Calculated properties

La2Pd2Pb in P4/mbm by GGA-PBE => atomic volume 25.7 Å3/atom; vs lab value: volume 24.87 Å³/atom (diffraction)
Li4(PO4)Br in P4/nmm by GGA-PBE => net spin moment 0.00 μB per atom
TlCs2AsBr6 in Fm-3m by r²SCAN+rVV10 => formation energy from the elements -1.23 eV/atom
InAg4Sm in R3m by r²SCAN (remark: 4f moments left out) => net spin moment 0.00 μB per atom
HfLaN2F in Imma by HSE => calculated electronic band gap 2.43 eV
K2CoF5 in P4/mmm by r²SCAN+U => maximum local magnetic moment 3.11 μ_B, volume magnetization μ0M 0.00 T, energy by which FM order is favored over the best competing order -70 meV per magnetic atom
BaBePO4F in Cc by r²SCAN => mass density 4.34 g/cm^3, energy relative to the most stable decomposition products -19 meV/atom, E_coh per atom 5.86 eV/atom; vs lab value: BaBePO4F (babefphite): density 4.31 g/cm³
VBrCl in Pc by r²SCAN+rVV10 => atomic volume 22.7 Å3/atom
FeBr2 in I-42d by r²SCAN+U+rVV10 => maximum local magnetic moment 3.54 μ_B, volume magnetization μ0M 0.00 T, energy by which FM order is favored over the best competing order -25.8 meV per magnetic atom; vs lab value: FeBr2 (P-3m1): saturation moment per atom 1.416 μB (in a saturating field, 4.2 K, magnetization above the metamagnetic transition at 3.15 T); FeBr2 (hexagonal, P-3m1): ordered moment 4.4 μB (for Fe, neutron diffraction)
ZnLiKCl4 in I-4 by r²SCANh => calculated electronic band gap 6.40 eV
CsBF4 in I4_1/amd by HSE => calculated Eg^dir 10.20 eV
TcO(SO4)·H2O in C2 by r²SCAN => net spin moment 0.00 μB per atom